Benchmark for CuC6O4N6H4 (C2/m)

### Volume
| source | value | notes |
|---|---|---|
| lab | 12.13 Å³/atom | 298 K, diffraction |
| r2SCAN+rVV10 | 11.68 Å³/atom | calculated |